r²SCAN+rVV10 run on HfSn4S10 (C2/m) finished: theoretical bandgap energy = 1.18 eV
MACE-MPA-0 (machine-learned potential) run on Ba3O2S (P-3m1) finished: B_0 = 51 GPa
r²SCAN+rVV10 run on Sn2SSe2Te (P3m1) finished: DOS near E_F (about ±0.2 eV) = 0.186 states/eV per atom
DFT (r2SCAN) run on CaPdNiP2 (I-4m2), +2.4% uniaxial strain along [001] finished: lowest zone-center optical phonon frequency (negative if imaginary) = 86.21 cm^-1
DFT (PBEsol) run on NaIrF6 (R-3), +3% uniaxial deformation along [1-100], cell otherwise fixed (remark: doubtful: it relaxed to a cell whose proportions differ from the given one's by over 8%) finished: magnetic moment per atom = 0.25 μB per atom
DD-RSH-CAM run on In3AlS6 (Cm), at 4 gigapascals finished: theoretical minimum vertical band gap = 2.088 eV
rVV10 run on InSbSeTe2 (C2/m) finished: lowest zone-center optical phonon frequency (negative if imaginary) = 38.70 cm^-1
vdW-DF3-opt1 run on cubic lead titanate (Pm-3m) finished: lowest zone-center optical phonon frequency (negative if imaginary) = -139.3 cm^-1
evGW0@PBEsol run on CaPbF6 (Fm-3m) finished: theoretical bandgap energy = 7.78 eV
DFT (PBEsol) run on Ba2CaPb3S6 (C2/m) finished: E_form = -1.34 eV per atom
HSE03 run on copper selenite (P-1), at 8 gigapascals (remark: not the ground state) finished: largest local magnetic moment (spin contribution) = 0.753 Bohr magnetons [experiment: CuSeO3 (monoclinic, P21/c) at ambient pressure: ordered moment 0.46 μB (for Cu, 1.5 K, neutron diffraction)]
rVV10 run on HfPt3S8 (P-3m1), +3% isotropic strain within the (0001) plane finished: lowest zone-center optical phonon frequency (negative if imaginary) = 22.77 cm^-1
MEAM (force field) run on CoNi3Mn4 (Im-3m) finished: highest Γ-point phonon frequency of the simulation cell = 306.2 cm^-1, enthalpy of mixing ΔH_mix from the Pm-3m end members NiMn and CoMn = 7.316 meV/atom
SCAN+rVV10 run on Ag3CuS2 (R-3m) finished: V/N = 23.5 Å³ per atom [experiment: Ag3CuS2 (I41/amd): volume 18.41 Å³/atom (diffraction)]
DFT (r2SCAN) run on Nb3Sb (Pm-3n), at 4 gigapascals (remark: without LO-TO splitting) finished: highest-frequency Γ mode without LO–TO splitting = 254 cm^-1 [experiment: Nb3Sb (Pm-3n) at ambient pressure: highest zone-centre phonon 264.6 cm⁻¹ (single crystal, 33 K, Raman scattering)]
DFT (r2SCAN) run on HfZrZnIn (I4/mmm) (remark: without LO-TO splitting) finished: highest-frequency Γ mode without LO–TO splitting = 206 cm^-1
optB88-vdW run on AuSn (I4/mmm) (remark: doubtful) finished: mean Fermi velocity ⟨v_F⟩ = 10.90 10⁵ m/s
DFT (r2SCAN) run on CsZn4BiAs2 (P4/mmm), at 1.5 gigapascals finished: DOS near E_F (about ±0.2 eV) = 0.076 states/eV per atom
PET-OMat-S (machine-learned potential) run on MgCeSn (I4/mmm) finished: V/N = 27.7 Å³ per atom
HSE06+D3(BJ) run on SnMoS4 (R3m) finished: theoretical bandgap energy = 0.53 eV
MGGAC run on Rb2PdF3I (Amm2) (remark: doubtful) finished: hole effective mass (harmonic mean over directions) = 1.058 m0
hybrid DFT (HSE06) run on KCaBN2 (I-4m2) (remark: doubtful) finished: hole effective mass (harmonic mean over directions) = 3.736 m0
r²SCAN+rVV10 run on hexagonal boron nitride, uniaxial strain ε = +1% along [11-20] (remark: without LO-TO splitting) finished: highest-frequency Γ mode without LO–TO splitting = 1349 cm^-1 [experiment: unstrained BN (hexagonal, AA' stacking, P63/mmc): highest zone-centre phonon 1366 cm⁻¹ (Raman spectroscopy)]
DFT (r2SCAN) run on Cu2HgSiS4 (I-42m) finished: isotropic shear modulus μ (Hill approximation) = 30.75 GPa, aggregate Young's modulus Y (VRH) = 81.89 GPa, C11 = 109.6 GPa, C12 = 70.47 GPa, C13 = 67.07 GPa